Computed values

formula & space group & system & method & remark & result & measured \\
\hline
C$_{6}$H$_{5}$ON$_{2}$Cl & P2$_{1}$/c, #14 & - & r2SCAN+rVV10 & - & cell volume per atom 10 Å3/atom & volume 11.26 Å³/atom (293 K, diffraction) \\
columbite-type ZrTi$_{2}$O$_{6}$ & - & - & r²SCAN & - & total magnetic moment per atom 0.0 μ_B/atom & - \\
ScPt$_{2}$Si & Cmcm, #63 & (130) surface & r2SCAN+rVV10 & - & surface energy γ 1.9 J m⁻² & - \\
Mn$_{3}$FeGe$_{2}$ & Ibam, #72 & - & r2SCAN+rVV10 & - & cell volume per atom 14 Å3/atom & - \\
Ti$_{4}$TaMo & C2/m, #12 & - & r²SCAN & - & compression modulus 141 GPa & - \\
pyrochlore Tl$_{2}$Mn$_{2}$O$_{7}$ & - & - & r²SCAN & - & compression modulus 203 GPa & - \\
Pd$_{8}$OsSe$_{15}$ & R3, #146 & - & r2SCAN+rVV10 & - & calculated band gap 0.0 eV & - \\
LiAg3Au3 & P63/m & (21-31) surface & r²SCAN & - & surface energy γ 0.9 J m⁻² & - \\
TiGe & Pnma, #62 & single phosphorus impurity atom & r²SCAN & - & phosphorus heat of solution -0.72 eV; P solution enthalpy at saturation 0.59 eV; relaxation volume of the P solute -3.8 Å³ & - \\
shirokshinite (K$_{0.5}$Na$_{0.5}$MgSi$_{2}$O$_{5}$F) & - & - & HSE06 & - & calculated band gap 7.3 eV & - \\
Zr$_{8}$C$_{4}$O$_{3}$ & R-3m, #166 & (01-12) surface, slab: large & r²SCAN & - & CO adsorption energy using the regularized-restored SCAN (r²SCAN) functional -3.984 eV & - \\
Ba$_{2}$SeO$_{5}$ & I4mm, #107 & (110) surface & HSE06, as a correction to r2SCAN & a learned potential puts a cut that couldn't be used 0.13 J/m² lower & ionization energy (HSE06) 4.61 eV; EA (HSE06) 0.62 eV & - \\
matlockite-type barium fluoride iodide & P4/nmm, #129 & - & TDDFT on the F centre (PBE0, in an embedded cluster) & - & TDDFT mean energy of the F-centre absorption band 2.31 eV; TD-DFT energy of the lowest component of the F-centre absorption band 2.27 eV; TD-DFT splitting of the F-centre absorption band 0.10 eV & - \\
Ti$_{4}$N$_{3}$ & C2/m, #12 & (101) surface & r²SCAN & - & work function φ 3.3 eV & - \\
magnesium molybdate (MgMoO$_{4}$) & P-1, #2 & - & r²SCAN & - & electronic part of the relative permittivity at the r²SCAN level 4.47 & - \\
bismuth indate (BiInO$_{3}$) & Pna2$_{1}$, #33 & (100) surface, against: GaAs & band alignment (HSE06, as a correction to r2SCAN) & - & ΔE$_{c}$ relative to GaAs (HSE06) 1.23 eV; HSE06 valence band offset (hole barrier) from GaAs 1.58 eV; lowest carrier injection barrier from GaAs calculated with the HSE06 hybrid functional 1.23 eV & - \\
gamma-YPS & P2$_{1}$/c, #14 & Ag at an interstitial site & r2SCAN, against HSE06's band edges & - & donor ionization energy 1.75 eV; acceptor ionization energy 4.98 eV; depth ΔE of the deepest defect level from the closer of E$_{c}$ and E$_{v}$ 1.75 eV & - \\
Rb$_{6}$OBr$_{4}$ & R-3c, #167 & - & r²SCAN & - & modulus of elasticity in shear 8 GPa; Young's modulus E 20 GPa & - \\
LiNbN$_{2}$ & Pnma, #62 & - & r²SCAN & - & modulus of elasticity in shear 63 GPa; Young's modulus E 160 GPa & - \\
NaLiW4O12 & Amm2 & (010) surface & r²SCAN & - & surface energy γ 1.2 J m⁻² & - \\
CsCl-type zirconium cobalt & - & non-spin-polarized & r²SCAN & - & theoretical density 7.89 g/cm3; cohesive energy per atom 5.31 eV per atom; density of states at the Fermi level 1.166 per eV per atom & ZrCo (Pm-3m): density 7.7 g/cm³ \\
MgAgSb & I-4c2 & - & r²SCAN & - & theoretical density 6.26 g/cm3; signed distance to the hull of all other phases (positive above) 22 meV/atom & - \\
eta-MgZn$_{2}$ & - & - & r²SCAN & - & compression modulus 75 GPa & bulk modulus 59.4 GPa (C14) \\
D03 Fe$_{3}$Ga & - & (110) surface & r²SCAN & - & energy of oxygen adsorption with the regularized-restored SCAN (r²SCAN) functional -1.072 eV & - \\